At the DFT (r2SCAN) level, a (11$\bar{2}$0)-oriented surface of Cs$_6$Ba$_2$CaI$_{12}$ in R$\bar{3}$ shows an E$_{vac}$ − E$_{VBM}$ of 5.5 eV.

At the r2SCAN+rVV10 level, YAu$_4$P$_2$F in Pmmn shows an atomic volume of 19 Å³/atom.

According to r2SCAN+rVV10, AlTiSe3 in Cmc21 has an atomic volume of 23 Å³/atom.

At the DFT (r2SCAN) level, the (11-20) surface of Zr5CSb3 in P63/mcm shows a surface energy per unit area of 1.2 J/m^2.

According to DFT (r2SCAN), a (10$\bar{1}$)-oriented surface of Bi$_6$RuO$_{12}$ in P$\bar{1}$ has a work function of 4.5 eV.

According to HSE06+D3, Bi$_4$Te$_5$ in R3m has a total magnetic moment per atom of 0.0 μB/atom.

At the DFT (r2SCAN) level, MoNi$_4$P in Pmma (remark: the magnetic order is undecided) shows a maximum on-site magnetic moment of 0.80 μB, a μ$_{0M}$ of 0.31 T, an absolute value of the spin polarization at E$_F$ of 41 % and an energy gain of the FM state over the most stable alternative spin configuration of 0.0 meV per magnetic atom.

According to r2SCAN+rVV10, Hf$_2$CO$_2$ in P2$_1$/m has a total magnetic moment per atom of 0.0 μB/atom.

At the DFT (r2SCAN) level, TlAgZn$_2$O$_4$ in R$\bar{3}$m shows a total magnetic moment per atom of 0.0 μB/atom.

According to HSE06 with spin-orbit coupling, SrSb2 in P21/m has a minimum direct gap minus fundamental gap from HSE06 with spin-orbit coupling of 0.00 eV, a HSE06 band gap reduction due to spin-orbit coupling of -0.13 eV and a HSE06 gap w/o SOC of 0.00 eV.

At the DD-r2SCANH with spin-orbit coupling level, Bi$_5$O$_7$I in Ibca shows a calculated bandgap of 3.6 eV. In the lab, Bi5O7I (Ibca) shows a band gap of 2.59 eV (orthorhombic, powder, UV-Vis diffuse reflectance).

At the DFT (r2SCAN) level, Mn$_2$MoSi in Fm$\bar{3}$m shows an ω$_{log}$ (r2SCAN) of 28.5 meV and a λ$_{ep}$⟨(ħω)²⟩ with the r²SCAN functional of 206 meV².